Computed values

r2SCAN meta-GGA run on gamma-tellurium dioxide, sheared by +3% between the [010] and [001] axes finished: lowest optical phonon at the zone centre (negative if imaginary) = 53.73 cm⁻¹, mean electronic relative permittivity = 4.564, long-wavelength refractive index (mean over directions) = 2.136; vs lab value: unstrained TeO2 (alpha, tetragonal paratellurite, P41212): electronic permittivity 5.38 (single crystal, along c, 300 K, FT-IR reflectance); unstrained TeO2 (phase not stated): refractive index 2.26 (at 633 nm, circularly polarised light)
HSE06+D3(BJ) run on vanadium disulfide (R-3m), (0001) in-plane biaxial strain of +1.6%, no out-of-plane cell relaxation finished: lowest optical phonon at the zone centre (negative if imaginary) = 232.9 cm⁻¹